* ScInO3 [#161]: DFT-LDA cell volume per atom 11.9 Å3/atom
* Ti3SiO8 [#65]: GFN1-xTB (tight binding) cell volume per atom 8.9 Å3/atom
* TiYO3 [#221]: DFT (PBE) cell volume per atom 11.8 Å3/atom; vs experiment: TiYO3 (Pnma): volume = 11.55 Å³/atom (293 K, diffraction)
* ordered Si0.5Ge0.25Sn0.25 [#8]: MACE-MPA-0 (machine-learned potential) cell volume per atom 24.5 Å3/atom
* SnTiPb2O6 [#123], at 5 GPa: MACE-MPA-0 (machine-learned potential) cell volume per atom 12.9 Å3/atom
* Nb3Hf2N5 [#166], at 20 GPa: r2SCAN meta-GGA cell volume per atom 10.5 Å3/atom
* RuRh [R-3m]: DFT (PBEsol) cell volume per atom 13.4 Å3/atom
* ZnSiSb2 [#160]: DFT (PBEsol) cell volume per atom 27.4 Å3/atom
* iridium: DFT (PBE) cell volume per atom 14.5 Å3/atom; vs experiment: volume = 14.15 Å³/atom (diffraction)
* ordered Cd0.5Zn0.5O [#115], biaxial ε_∥ = +2.4%, (001) plane: DFT-LDA cell volume per atom 13.4 Å3/atom
* ZrHfBa2O6 [#225], at 6 GPa: PET-OMAD-S (machine-learned potential) cell volume per atom 14.0 Å3/atom
* Zr4Ta2CN5 [#156]: PET-OMat-S (machine-learned potential) cell volume per atom 12.2 Å3/atom
* ordered Sb2Te0.75Se2.25 [#6], uniaxially strained by -0.5% along [010]: PBE+D3(BJ) cell volume per atom 27.6 Å3/atom
* α-germanium nitride, biaxial ε_∥ = -2%, (0001) plane: PET-OMat-S (machine-learned potential) cell volume per atom 12.4 Å3/atom
* B2 HfRu [Pm-3m], -2% biaxial strain in the (110) plane: MACE-MPA-0 (machine-learned potential) cell volume per atom 16.7 Å3/atom; vs experiment: unstrained HfRu (Pm-3m): volume = 16.77 Å³/atom (diffraction)
* Sn2Sr3O7 [#139]: MACE-MPA-0+D3(BJ) (machine-learned potential) cell volume per atom 14.4 Å3/atom; vs experiment: Sn2Sr3O7 (Cmcm): volume = 14.12 Å³/atom (diffraction)
* ordered Ti0.5Hf0.5C [#186]: PET-MAD-S 1.6 (machine-learned potential) cell volume per atom 13.0 Å3/atom
* HfNbTi2O8 [Cm], -0.8% biaxial strain in the (100) plane: DFT (PBEsol) cell volume per atom 12.8 Å3/atom
* omega-titanium: DFT (PBE) cell volume per atom 17.1 Å3/atom; vs experiment: Ti (P63/mmc): volume = 17.66 Å³/atom (diffraction)
* SnMgO2 [#99]: vdW-DF-cx cell volume per atom 17.3 Å3/atom
* titanium dioxide (anatase), at 8 GPa: DFT (PBEsol) cell volume per atom 10.9 Å3/atom; vs experiment: TiO2 (I41/amd) at ambient pressure: volume = 11.17 Å³/atom (diffraction)
* SnGe [Imm2]: GFN1-xTB (tight binding) cell volume per atom 28.3 Å3/atom
* MoCrB4 [#187]: DFT (PBE) cell volume per atom 8.5 Å3/atom
* CrN [I4/mmm], at 5 GPa: MACE-MPA-0 (machine-learned potential) cell volume per atom 8.4 Å3/atom; vs experiment: CrN (Fm-3m) at ambient pressure: volume = 8.92 Å³/atom (diffraction)